- AuSc2 [Pnma, #62]: PBEsol ΔE_f -0.68 eV per atom
- Sc6GaSi2 [Immm]: r2SCAN ΔE_f -0.62 eV per atom
- Ag8Al7O16Rh [P-3m1, #164]: r2SCANh ΔE_f -2.01 eV per atom
- CeCuGeH [P-3m1, #164]: HSE06 ΔE_f -0.64 eV per atom
- ZrMnP [Pnma]: r2SCAN ΔE_f -1.10 eV per atom
- CaF6LuNa [P3, #143]: r2SCAN ΔE_f -4.06 eV per atom
- Ce3NpO8 [R-3m, #166]: r2SCAN ΔE_f -3.71 eV per atom
- BaCl6Sn2 [C2/m, #12]: HSE06+D3 ΔE_f -1.70 eV per atom
- BCuSSe [I212121, #24]: HSE06 ΔE_f -0.34 eV per atom
- FeMn2Si [F-43m, #216]: r2SCAN ΔE_f -0.22 eV per atom
- ordered KTe0.5S1.5 [P21/c, #14]: r2SCAN ΔE_f -0.89 eV per atom
- PtGe32Si31 [P-43m]: r2SCAN ΔE_f 0.03 eV per atom
- HoTiGe [P4/nmm], no spin: r2SCAN ΔE_f -0.78 eV per atom
- ordered Hf0.5Zr0.5O2 [P21/c, #14]: HSE06 ΔE_f -3.58 eV per atom
- Cr8Mo7SbF48 [R-3]: r2SCAN+U ΔE_f -2.89 eV per atom
- ordered MgGe0.5Si0.5P2 [I-4, #82]: r2SCAN ΔE_f -0.47 eV per atom
- antifluorite dimagnesium carbide, without spin polarization: r2SCAN ΔE_f 0.16 eV per atom
- DySiO [R-3m]: r2SCAN ΔE_f -2.40 eV per atom
- Ca32N32RuTi7 [P1, #1]: r2SCANh ΔE_f -1.27 eV per atom
- Al4CO4 (aluminum tetraoxycarbide) [Cmc21, #36]: r2SCAN ΔE_f -2.51 eV per atom; vs measured: formation enthalpy -2303 kJ/mol (powder, 298.15 K, vapour pressure measurements)
- Bi4SiSe7 [P-3m1]: r2SCAN+rVV10 ΔE_f -0.33 eV per atom
- CuInS5Zn3 [C2221, #20]: HSE06 ΔE_f -0.83 eV per atom
- O9S2W [P21/c, #14]: r2SCAN+rVV10 ΔE_f -1.57 eV per atom
- Ca3Co16LiO32 [P1, #1]: r2SCAN+U ΔE_f -1.35 eV per atom